DFT results

vdW-DF-C09 run on NaLiMnI2Br2 [C2] (remark: doubtful: it includes the strain energy of another functional's geometry) finished: NaLiMnI4–NaLiMnBr4 mixing energy (I-4 endmembers as reference) = -23.49 meV/atom
HSE12s run on Cu3Al [P63/mmc], (0001) surface, 8.4 Å film finished: calculated band-gap energy = 0.00 eV
LDA run on Cs2PbCl2At2 [I4/mmm] finished: calculated band-gap energy = 2.05 eV
PBEsol run on MgMn2P2O8F2 [P-1], neutral V_{O} defect (site 4 of 4), 30 atoms/cell finished: net spin magnetization integrated over the cell = 0.000 Bohr magnetons, largest local magnetic moment (spin contribution) = 3.399 Bohr magnetons
HSEsol+SOC run on Pb2Cd2S3Te [Cm], (0 1 0) surface plane, 8.2 Å slab (remark: doubtful: the cells may differ in a second way, such as a distortion that only some of them made, so their differences needn't come from the stated change) finished: calculated band-gap energy = 1.91 eV
HSE06 run on AuCu3-type uranium trialuminide, (1 1 1) surface plane, 4.9 Å slab (remark: not the ground state; doubtful: it includes the strain energy of another functional's geometry) finished: surface energy σ = 1.55 J m-2
PET-MAD-S 1.6 (machine-learned potential) run on Sc4Rh2Ga [R-3m] finished: volume per atom = 19.1 A^3/atom
PBEsol run on sodium nickel dioxide [P21/c], (0 1 0) surface plane, 9.0 Å slab finished: largest local magnetic moment (spin contribution) = 1.139 Bohr magnetons
r²SCAN+SOC run on Pt3Pd7 [C2/m], (100) surface, 6.9 Å film finished: workfunction = 4.82 eV
r2SCAN run on Ca3Au8Si3 [P-1], neutral Au vacancy (site 2 of 4), 28-atom cell, from the pure elements (remark: doubtful: it includes the strain energy of another functional's geometry) finished: defect formation enthalpy ΔH_f = 0.94 eV
HSE06 run on Hf4NbC2N3 [Cm], (0 1 0) surface plane, 9.0 Å slab finished: calculated band-gap energy = 0.00 eV
r2SCAN run on Ca4Cu [Pm-3m], neutral O interstitial, 40-atom cell (remark: doubtful) finished: D(E) averaged from about 0.4 eV below to about 0.4 eV above E_F = 0.875 states/eV per atom
rMS-RPBEl run on Ta2WMo8 [C2/m], (1 0 0) surface plane, 15.5 Å slab finished: D(E) averaged from about 0.2 eV below to about 0.2 eV above E_F = 0.686 states/eV per atom
PBEsol run on In3AlP4 [R-3m], (11-20) surface plane, 9.5 Å slab finished: surface energy σ = 0.71 J m-2
PBEsol run on RbAgCl3 [C2/c] finished: incompressibility = 13 GPa
PBEsol run on Co2PtPd [P4/mmm] finished: net magnetic moment μ = 1.11 μB/atom
PBEsol run on Sr [Im-3m] finished: volume per atom = 51.1 A^3/atom; vs lab value: Sr (Fm-3m): volume = 56.32 Å³/atom (diffraction)
r²SCAN+rVV10 run on Be2ZnTe3 [Cc], (0 1 0) surface plane, 18.3 Å slab finished: EA = 3.30 eV
PBEsol run on Pt2NiAg [P4/mmm], (1 1 0) surface plane, 3.9 Å slab finished: surface energy σ = 2.10 J m-2
r²SCAN+D3(BJ)+SOC run on Y3Ru2Au [P4/mmm], (110) surface, 9.6 Å film finished: workfunction = 3.59 eV
HISS run on CoFeNiO4 [Imma], Mn substituting for Ni, 1 in 4 finished: net spin magnetization integrated over the cell = 27 Bohr magnetons, largest local magnetic moment (spin contribution) = 4.029 Bohr magnetons
HISS run on BaWO4 [C2/c], P substituting for O, 1 in 16 (remark: doubtful: the cell isn't fully relaxed) finished: calculated largest eigenvalue gap in the neighborhood of the Fermi level = 1.922 eV, calculated HOMO-LUMO gap = 1.922 eV, net spin magnetization integrated over the cell = 1 Bohr magnetons, largest local magnetic moment (spin contribution) = 0.429 Bohr magnetons
SevenNet-0 (machine-learned potential) run on MgScAg2F7 [Imm2], Br_{F} defect (site 1 of 6), 1/28 substitution finished: substitutional energy = 2.20 eV
PET-OMat-S (machine-learned potential) run on MoSTe [P-6m2], neutral S_{Te} defect, vs. pure elements, 54 atoms/cell (remark: doubtful: it includes the strain energy of another functional's geometry) finished: defect formation enthalpy ΔH_f = -1.33 eV
r²SCAN+rVV10 run on ScMoO2 [R-3m], (11-20) surface, 6.0 Å film finished: surface energy σ = 0.59 J m-2
PBEsol+DMFT run on Ta2TiSi3C6 [P3m1], neutral Ti_{Ta} defect (site 1 of 2), 36 atoms/cell finished: maximum dynamically screened moment of a d shell in the paramagnetic state = 0.110 Bohr magnetons, maximum short-time (τ = 0) d-shell moment = 1.466 Bohr magnetons
PET-OMAD-S (machine-learned potential) run on Ga7P6As [R3], Si_{Ga} defect (site 3 of 3), 1/14 substitution finished: substitutional energy = 0.40 eV
r2SCAN run on Sr2CaGa2Ge2 [Immm], (010) surface, 6.9 Å film finished: surface energy σ = 0.97 J m-2
r2SCAN run on Ba3Zn2Sn4 [C2/m] finished: formation energy from the elements = -0.66 eV per atom
PBEsol+SOC run on PtNi3 [C2/m], (0 1 0) surface plane, 3.9 Å slab finished: surface energy σ = 2.49 J m-2
PBEsol+DMFT run on Mo2PtAl9 [R3] finished: maximum dynamically screened moment of a d shell in the paramagnetic state = 0.216 Bohr magnetons, maximum short-time (τ = 0) d-shell moment = 1.776 Bohr magnetons
PBEsol run on Rb2TaCl6 [Fm-3m] (remark: without LO-TO splitting) finished: top zone-centre optical mode = 342 cm⁻¹